Calculated properties

Cd3HgZn2Te6 (Cm), +2% biaxial strain in the (100) plane by DFT (r2SCAN) → volume 33.4 Å³/atom
tetragonal Cu1 Pt6 Sc1 (P4/mmm) by BEEF-vdW → density of states within about 0.2 eV of the Fermi level 1.002 states/eV per atom
orthorhombic Li3 Se2 Ta1 Te2 (Cmm2), +1.5% uniaxial strain along [010] by DFT (r2SCAN) → lowest optical phonon at the zone centre (negative if imaginary) 40.57 cm⁻¹, mean electronic relative permittivity 3.630, long-wavelength refractive index (mean over directions) 1.905
orthorhombic In2 S1 (Cmcm) by DFT-PBEsol → formation energy -0.32 eV/atom
tetragonal Al2 B1 La1 Pt2 (P4/mmm) by DFT-PBEsol → bulk modulus 137 GPa
rhombohedral F6 Fe1 K1 (R-3m) by DFT-PBEsol → bulk modulus 16 GPa
monoclinic La1 Se4 Y1 (C2/m) by HISS → elastic Debye temperature 226.4 K
rhombohedral As5 Ga3 In4 P2 (R3m) by DFT-PBEsol → formation energy -0.21 eV/atom
orthorhombic B2 Fe1 (Pnma), at 20 GPa by hybrid DFT (HSE06) → calculated band gap 1.22 eV
trigonal O2 Sr1 Zn1 (P3121) by r²SCAN+D3(BJ) → calculated band gap 2.79 eV; vs experiment: O2 Sr1 Zn1 (Pnma): band gap = 3.95 eV (nanostructure, optical absorption edge)
wurtzite-derived Zn3MoN4, -2% biaxial strain in the (001) plane by DFT (r2SCAN) → lowest optical phonon at the zone centre (negative if imaginary) 107.7 cm⁻¹, mean electronic relative permittivity 7.093, long-wavelength refractive index (mean over directions) 2.663
trigonal Ag1 Ca1 Ni2 Zn2 (P-3m1) by hybrid DFT (HSE06) → density of states within about 0.2 eV of the Fermi level 0.416 states/eV per atom
orthorhombic Mo1 Te8 Ti1 W2 (Pmm2) by rVV10 → bulk modulus 39 GPa
tetragonal C1 N3 Zr4 (I4/mmm) by hybrid DFT (HSE06) → volume 12.1 Å³/atom
Li2CdSiS2Te2 (Fmm2) by SevenNet-0+D3(BJ) (machine-learned potential) → elastic Debye temperature 150.9 K
monoclinic Sc1 Si2 (P21/m) by DFT (r2SCAN) → density of states within about 0.4 eV of the Fermi level 0.378 states/eV per atom
hexagonal Li1 Te2 V1 (P63/mmc), -1% biaxial strain in the (0001) plane by B1WC → calculated smallest direct gap 1.150 eV, energy relative to the unstrained cell 1.992 meV/atom, mean in-plane stress, positive in tension -1.358 GPa
A15 V3Ga, +3% biaxial strain in the (001) plane by DFT-PBEsol → volume 13.5 Å³/atom
monoclinic Cr1 Hf1 N3 Zr1 (C2) by hybrid DFT (HSE06) → density of states within about 0.4 eV of the Fermi level 0.197 states/eV per atom, spin polarisation near the Fermi level -4.25 %, largest spin moment on one atom 2.963 μB
orthorhombic As1 Cd1 Sb1 Sr2 (Cmc21), +1% biaxial strain in the (010) plane by PET-OMat-S (machine-learned potential) (remark: without LO-TO splitting) → highest zone-center phonon frequency 154 cm-1
alpha′-Ag3In (Pm-3m), +1.8% shear strain between [110] and [001] by DFT (r2SCAN) → calculated band gap 0.00 eV
tetragonal Si2 Ta1 Zr2 (P4/mbm) by DFT-PBEsol → phonon-limited resistivity at 300 K 13.9 μΩ cm
cubic Ga1 Ir1 Rh1 Zn1 (F-43m), +3% biaxial strain in the (110) plane by hybrid DFT (HSE06) → density of states within about 0.2 eV of the Fermi level 0.204 states/eV per atom, mean Fermi velocity 11.04 10⁵ m/s, energy relative to the unstrained cell 27.55 meV/atom, mean in-plane stress, positive in tension 10.10 GPa
orthorhombic Ta1 Ti2 (Cmcm) by DFT (LDA) (remark: doubtful: it includes the strain energy of another functional's geometry) → formation energy 0.12 eV/atom